Q: What does GGA-PBEsol give for tetragonal TlInSe2 (space group I4/mcm, #140)?
A: The a is 7.967 angstrom, the lattice constant c is 6.797 angstrom, the ρ is 7.345 g/cm³, the avg. NN distance rNN is 2.811 angstrom and the smallest interatomic separation is 2.617 angstrom.
As measured, TlInSe2 (I4/mcm) has a = 8.064, c = 6.833 Å (diffraction) and a density of 7.18 g/cm³ (tetragonal, single crystal, 293 K).

Q: What does GGA-PBE give for Al3P2As (space group P3m1)?
A: The a is 3.947 angstrom and the lattice constant c is 9.661 angstrom.

Task: estimate the GGA-PBEsol result for a Ca dopant on a K site in tetragonal KNiPS4 (space group P42/mnm, #136) (1 of 4 replaced).
Answer: a 8.182 angstrom, lattice constant c 10.31 angstrom, average nearest-neighbor distance at the 8-coordinate dopant site 3.053 angstrom and relative variation of the volume per atom -5.522 %

Q: What does r²SCAN give for a Pd dopant on a Ru site in cubic RuGe (space group Pm-3m, #221) (1 of 16 replaced)?
A: The a is 3.021 angstrom, the average nearest-neighbor distance at the 8-coordinate dopant site is 2.672 angstrom and the relative variation of the volume per atom is 0.857 %.

Task: estimate the GGA-PBE result for a Sb dopant on a Pb site in tetragonal PbTiO3 (25% Sb doping).
Answer: a 3.855 angstrom, lattice constant c 4.713 angstrom, average nearest-neighbor distance at the 4-coordinate dopant site 2.119 angstrom and relative variation of the volume per atom -0.344 %

Task: estimate the GGA-PBEsol result for tetragonal Pr2InGe2 (space group P4/mbm, #127).
Answer: a 7.320 angstrom, lattice constant c 4.376 angstrom, ρ 7.675 g/cm³, avg. NN distance rNN 2.798 angstrom and mean bond length at the In site for 4-fold coordination 2.909 angstrom
Measurements on Pr2InGe2 (P4/mbm) find a = 7.532, c = 4.347 Å (diffraction).

Task: estimate the r²SCAN result for Ge substituting for Ni in PtNiCuAl3 (space group R3m) (1 in 4).
Answer: a 4.059 angstrom, lattice constant c 20.13 angstrom, average nearest-neighbor distance at the 10-coordinate dopant site 2.745 angstrom and relative variation of the volume per atom 1.135 %

Task: estimate the GGA-PBEsol result for monoclinic Co2PdNiGe4 (space group Pm, #6).
Answer: a 5.377 angstrom, cell length b 3.377 angstrom, lattice constant c 5.978 angstrom and cell angle beta (conventional cell) 90.49 deg

Task: estimate the PBE+D3(BJ) result for a Se dopant on a Te site (site 4 of 5) in monoclinic Y2Te5 (space group P21/m, #11) (1 of 20 replaced).
Answer: a 4.319 angstrom, cell length b 4.304 angstrom, lattice constant c 21.48 angstrom, average nearest-neighbor distance at the 5-coordinate dopant site 3.134 angstrom and relative variation of the volume per atom -0.873 %

Task: estimate the GGA-PBE result for an Al dopant on a Zn site in sphalerite ZnTe (3.7% Al doping).
Answer: a 6.198 angstrom, average nearest-neighbor distance at the 4-coordinate dopant site 2.688 angstrom and relative variation of the volume per atom 0.916 %

Task: estimate the GGA-PBEsol result for Suzuki phase Li6MgF8.
Answer: a 8.162 angstrom

Q: What does PBE+D3(BJ) give for trigonal ordered In0.5Ga0.5Se0.5Te0.5 (space group P3m1, #156)?
A: The a is 4.051 angstrom, the lattice constant c is 33.12 angstrom, the ρ is 5.519 g/cm³, the avg. NN distance rNN is 2.640 angstrom and the mean spacing of neighbouring layers is 8.280 angstrom.

Task: estimate the GGA-PBEsol result for a N substitutional in cubic diamond (C) (1 of 54 replaced).
Answer: a 3.557 angstrom, average nearest-neighbor distance at the 4-coordinate dopant site 1.581 angstrom and relative variation of the volume per atom 0.288 %

Task: estimate the DFT-LDA result for orthorhombic TiMo (space group Cmmm, #65).
Answer: a 3.102 angstrom, cell length b 4.598 angstrom, lattice constant c 4.202 angstrom, ρ 7.970 g/cm³, avg. NN distance rNN 2.611 angstrom and smallest interatomic separation 2.611 angstrom

Task: estimate the GGA-PBEsol result for a C dopant on a N site (site 6 of 8) in monoclinic GeSi2N4 (space group Pm, #6) (1 of 16 replaced).
Answer: a 7.813 angstrom, cell length b 2.996 angstrom, lattice constant c 7.796 angstrom, average nearest-neighbor distance at the 3-coordinate dopant site 1.840 angstrom and relative variation of the volume per atom 1.231 %

Q: What does PBE+D3(BJ) give for rhombohedral FePSe3 (space group R-3, #148) (remark: doubtful)?
A: The a is 6.160 angstrom, the lattice constant c is 17.05 angstrom, the ρ is 5.757 g/cm³, the avg. NN distance rNN is 2.310 angstrom and the mean spacing of neighbouring layers is 5.683 angstrom.